trigonal ordered Cd$_{0.5}$Hg$_{0.5}$Te (P3m1) by r2SCAN meta-GGA => a 4.637 Å, lattice constant c 7.604 Å
trigonal intermetallic Ca$_2$MgAg$_3$ (P-3m1) by r2SCAN meta-GGA => a 5.075 Å, lattice constant c 12.27 Å, ρ$_{calc}$ 5.195 g/cm^3, mean nearest-neighbour distance 2.977 Å, closest atom–atom distance 2.907 Å
orthorhombic rubidium copper tantalum sulfide Rb$_2$CuTaS$_4$ (Fddd) by r2SCAN meta-GGA => a 5.576 Å, b lattice parameter 13.64 Å, lattice constant c 24.04 Å [observed: a = 5.598, b = 13.512, c = 23.854 Å (diffraction, on the paper's own axes)]
orthorhombic intermetallic Y$_4$RhNi$_3$ (Pmm2) by r2SCAN meta-GGA => a 3.834 Å, b lattice parameter 4.067 Å, lattice constant c 10.47 Å
monoclinic Na$_2$HOBr (P2$_1$/m) by HSE06 hybrid DFT => a 6.321 Å, b lattice parameter 3.748 Å, lattice constant c 7.535 Å, ρ$_{calc}$ 2.789 g/cm^3, mean nearest-neighbour distance 1.880 Å, interaxial angle β in the conventional cell 107.7 deg
Y4GaAsS2 (P2/m) by r2SCAN meta-GGA => a 7.044 Å, b lattice parameter 3.973 Å, lattice constant c 7.046 Å
hexagonal ordered W$_{0.5}$Mo$_{0.5}$S$_{1.5}$Se$_{0.5}$ (P-6m2), $\mathrm{Ti_{W}}$ defect (site 2 of 2), 1/6 substitution by r2SCAN+D3(BJ) => a 3.216 Å, lattice constant c 24.91 Å, ⟨d$_{NN}$⟩ (dopant site, 6-fold coordination) 2.423 Å, per-atom volume change ΔV/V$_0$ 0.334 %
wurtzite boron phosphide, $\mathrm{Cr_{B}}$ defect, 1/36 substitution by r2SCAN meta-GGA => a 3.213 Å, lattice constant c 5.316 Å, ⟨d$_{NN}$⟩ (dopant site, 4-fold coordination) 2.206 Å, per-atom volume change ΔV/V$_0$ 1.744 %
tetragonal ordered Nb$_2$W$_{0.5}$Mo$_{2.5}$ (P4/mmm) by r2SCAN meta-GGA => a 3.205 Å, lattice constant c 16.07 Å, ρ$_{calc}$ 10.41 g/cm^3, mean nearest-neighbour distance 2.770 Å, closest atom–atom distance 2.748 Å
orthorhombic intermetallic Co$_3$Pt$_2$Cu$_3$ (Pmmm) by GGA-PBEsol => a 3.620 Å, b lattice parameter 3.706 Å, lattice constant c 7.216 Å
MnGaGe (P4/nmm), Cr substituting for Mn, 1 in 8 by GGA-PBEsol => a 3.882 Å, lattice constant c 5.782 Å, ⟨d$_{NN}$⟩ (dopant site, 12-fold coordination) 2.624 Å, per-atom volume change ΔV/V$_0$ 0.777 %
beta-indium monoselenide (P6$_3$/mmc), $\mathrm{Co_{Se}}$ defect, 6.25% Co-doped by r2SCAN+rVV10 => a 4.009 Å, lattice constant c 16.37 Å, ⟨d$_{NN}$⟩ (dopant site, 3-fold coordination) 2.736 Å, per-atom volume change ΔV/V$_0$ -3.994 %
monoclinic intermetallic PdAu$_2$Zn$_5$ (C2/m), $\mathrm{Pt_{Pd}}$ defect, 1/4 substitution by r2SCAN meta-GGA => a 5.874 Å, b lattice parameter 5.865 Å, lattice constant c 7.484 Å, ⟨d$_{NN}$⟩ (dopant site, 14-fold coordination) 2.846 Å, per-atom volume change ΔV/V$_0$ 0.066 %
InGa7As2Sb6 (P1) by GGA-PBEsol => a 4.282 Å, b lattice parameter 7.408 Å, lattice constant c 14.82 Å
cubic intermetallic V$_6$IrGa (Pm-3) by r2SCAN meta-GGA => a 4.751 Å
orthorhombic manganese aluminum boride Mn$_3$Al$_2$B$_2$ (Cmmm) by GGA-PBEsol => a 2.855 Å, b lattice parameter 17.11 Å, lattice constant c 2.815 Å, ρ$_{calc}$ 5.804 g/cm^3, mean nearest-neighbour distance 2.107 Å, closest atom–atom distance 1.736 Å
RhCo, (110) film, about 9 Å thick ({100} on the underlying cubic axes) by GGA-PBEsol => a 3.545 Å, b lattice parameter 3.679 Å, mean nearest-neighbour distance 2.505 Å, separation of the outermost nuclei along the surface normal 7.433 Å
Cd4MnS4Se (I-4), P substituting for S, 8.33% P by r2SCAN meta-GGA => a 9.264 Å, lattice constant c 5.857 Å, ⟨d$_{NN}$⟩ (dopant site, 4-fold coordination) 2.476 Å, per-atom volume change ΔV/V$_0$ -0.420 %
In3GaSe4 (Pmm2) by r2SCAN+D3(BJ) => a 3.951 Å, b lattice parameter 16.82 Å, lattice constant c 6.866 Å
PtPdNi2Si2 (P4mm), Co substituting for Ni, 1 in 8 by r2SCAN meta-GGA => a 3.535 Å, lattice constant c 6.036 Å, ⟨d$_{NN}$⟩ (dopant site, 12-fold coordination) 2.539 Å, per-atom volume change ΔV/V$_0$ -0.152 %
hexagonal ordered Ba$_{0.5}$Sr$_{0.5}$O (P-6m2), $\mathrm{P_{O}}$ defect, 1/18 substitution by r2SCAN meta-GGA => a 3.730 Å, lattice constant c 6.478 Å, ⟨d$_{NN}$⟩ (dopant site, 6-fold coordination) 2.909 Å, per-atom volume change ΔV/V$_0$ 4.158 %
BaCu3InS4 (Ama2) by r2SCAN meta-GGA => a 10.56 Å, b lattice parameter 10.76 Å, lattice constant c 6.683 Å
orthorhombic intermetallic Sr$_3$Sn$_5$ (Cmcm), $\mathrm{In_{Sn}}$ defect (11-fold site), 1/20 substitution by r2SCAN meta-GGA => a 10.75 Å, b lattice parameter 8.702 Å, lattice constant c 10.88 Å, ⟨d$_{NN}$⟩ (dopant site, 11-fold coordination) 3.419 Å, per-atom volume change ΔV/V$_0$ 0.189 %
MnFe3Ni3 (R3m), Co substituting for Ni (site 1 of 3), 16.7% Co by GGA-PBEsol (remark: doubtful) => a 2.435 Å, lattice constant c 42.01 Å, ⟨d$_{NN}$⟩ (dopant site, 12-fold coordination) 2.443 Å, per-atom volume change ΔV/V$_0$ -1.147 %